DFT results

[PBEsol] WMn2Pt (space group P4/mmm): density of states within about 0.2 eV of the Fermi level = 0.779 states/eV per atom, mean Fermi velocity = 3.804 10⁵ m/s, spin polarisation near the Fermi level = -33.29 %, largest spin moment on one atom = 1.143 μB
[WC] BNbO4 (space group F-43m, No. 216): volume = 18.5 Å³ per atom; vs experimental value: BNbO4 (I41/amd): volume = 8.81 Å³/atom (diffraction)
[PBEsol] Ag2In (space group Immm): density of states within about 0.2 eV of the Fermi level = 0.276 states/eV per atom, Drude plasma energy (mean over directions) = 8.309 eV, resistivity times mean free path, ρλ (mean over directions) = 9.630 10⁻¹⁶ Ω m²
[r²SCAN] Ga3AlBAs5 (space group Imm2, No. 44) (remark: without LO-TO splitting): highest zone-center phonon = 575 cm⁻¹
[LDA] thorium nitride bromide (space group P4/nmm, No. 129), -1% equibiaxial strain in (001) (remark: doubtful: it relaxed to a cell whose proportions differ from the given one's by over 8%; without LO-TO splitting): highest zone-center phonon = 571 cm⁻¹
[WC] Sb2InGaS6 (space group R3, No. 146): formation energy = -0.42 eV per atom
[PBEsol] Ti3C2N (space group P-3m1), +0.8% uniaxial strain along [1-100]: volume = 9.7 Å³ per atom
[r2SCAN+rVV10] Hf4Si3GeS4 (space group I-42m, No. 121), fixed Nb4Si3GeS4 cell (remark: without LO-TO splitting): highest zone-center phonon = 442 cm⁻¹
[LDA+U] Cs2PuCl6 (space group P-3m1), +1.6% biaxial strain in the (11-20) plane: largest spin moment on one atom = 4.002 μB
[vdW-DF3-opt1] CoIrSb2Te2 (space group P21): energy of mixing from IrSbTe and CoSbTe in the P213 structure = 8.676 meV/atom
[MN15] KRhSe2 (space group R-3m, No. 166), fixed RbRhSe2 cell: calculated smallest direct gap = 3.368 eV
[PBEsol] ScAgIn (space group Amm2): volume = 20.2 Å³ per atom